First-principles data

r²SCAN gives MnGaAl (Amm2) an atomic volume of 16.3 Å³/atom.
r²SCAN predicts that SrAs$_{2}$O$_{6}$ (P6$_{3}$/mcm) has a net magnetization of 0.00 μB per atom.
r²SCAN gives SrCa$_{2}$WN$_{4}$ (Pbca) a crystal density of 5.08 g cm⁻³, an energy above the lowest-energy combination of other phases of -7 meV atom⁻¹ and an atomisation energy per atom of 5.39 eV/atom.
G₀W₀@r²SCAN predicts that anti-rutile dititanium nitride has a τ$_{e}$ at 2 eV (G₀W₀) of 5.5 fs, a G0W0 electron inelastic mean free path at 2 eV of 1.3 nm, a G0W0 electron inelastic mean free path at 5 eV of 0.2 nm, a τ$_{h}$ at 2 eV (G₀W₀) of 3.6 fs and a hole IMFP at 2 eV (G0W0) of 1.0 nm.
PBE0 predicts that HfSnO$_{4}$ (Cmmm) has a formation energy from the elements of -2.65 eV/atom.
r²SCAN+rVV10 predicts that the (10$\bar{1}$) facet of Zn$_{3}$Al$_{2}$Te$_{6}$ (C2) has an E$_{surf}$ of 0.52 J/m².
r²SCAN+U gives Fe$_{32}$O$_{35}$ (P1) a formation energy from the elements of -1.46 eV/atom.
r²SCAN predicts that CdNb2O6 (Pbcn) has a lattice thermal conductivity along the most conductive direction at 300 K (BTE, r2SCAN) of 5.52 W m⁻¹ K⁻¹.
GGA-PBEsol gives SrPd$_{2}$As$_{2}$ (I4/mmm) a net magnetization of 0.00 μB per atom.
r²SCAN+U with the gap of HSE06, with independent particles predicts that monoclinic gadolinium molybdate has a film k at 193 nm of 1.11 and a Re(ñ) of the film at 193 nm of 2.25.
r²SCAN with the coupling to phonons predicts that Ti4CuO2 (Cmcm) has a Sommerfeld constant from r2SCAN with any spin-orbit coupling correction included of 15.01 mJ/(mol K²).
r²SCAN gives mercury(II) molybdate (C2/c) a lattice thermal conductivity along the most conductive direction at 300 K (BTE, r2SCAN) of 4.82 W m⁻¹ K⁻¹.
r²SCANh predicts that TiGeO4 (Cmmm) has a formation energy from the elements of -2.58 eV/atom.
r²SCAN+rVV10 gives the (121) surface of Al5As3Se3 (Pmm2) an E$_{surf}$ of 0.92 J/m².
HSE predicts that La$_{2}$N$_{2}$S (C2/c) has a computed bandgap of 1.25 eV.
Boltzmann equation in the hybrid HSE06 predicts that Ho$_{3}$OsO$_{7}$ (C222$_{1}$) (remark: without scattering by spins) has a ratio of κ$_{L}$ along the most conductive direction to that along the least conductive at 300 K (Boltzmann transport, HSE06) of 1.55, a lowest directional lattice thermal conductivity at 300 K from the Boltzmann transport equation with HSE06 of 1.99 W m⁻¹ K⁻¹ and an orientation-averaged phonon thermal conductivity at 300 K calculated with the HSE06 hybrid functional of 2.38 W m⁻¹ K⁻¹.
r²SCAN predicts that Y2ZrN3 (P-3m1) has a crystal density of 6.33 g cm⁻³, an energy above the lowest-energy combination of other phases of 6 meV atom⁻¹, an atomisation energy per atom of 6.69 eV/atom and a DOS at the Fermi level of 0.18 per eV per atom.
r²SCAN+rVV10 gives hexagonal iron germanide (P6/mmm) an atomic volume of 14.5 Å³/atom. Measurements on FeGe (P213) find a volume of 12.89 Å³/atom (diffraction).
r²SCAN+rVV10 predicts that Bi$_{2}$CdO$_{2}$Se$_{2}$ (P4$_{2}$/nmc) has an atomic volume of 20.6 Å³/atom.
strained cells' levels (r²SCAN, without spin-orbit coupling) predicts that Bi$_{3}$ScS$_{6}$ (P2$_{1}$/m) (temperature: 900, bands: hse06, carriers: holes, doping: 19) has a hole deformation potential Ξ$_{h}$ of 1.8 eV.
isotropic Eliashberg theory in r²SCAN predicts that ZrMoN (P$\bar{6}$2m) has a superconducting critical temperature T$_{c}$ from the isotropic Eliashberg equations of 7.3 K.
HSE06, with r²SCAN's spin-orbit correction gives CsInS$_{2}$ (C2/c) a computed bandgap of the photodiode absorber of 3.26 eV.
r²SCAN gives W$_{4}$Mo$_{5}$ (I4/mmm) a bulk elastic modulus of 295 GPa.
r²SCAN gives the (10-14) surface of In3Te2 (R-3m) (remark: perhaps lowered by a distortion) an E$_{surf}$ of 0.10 J/m².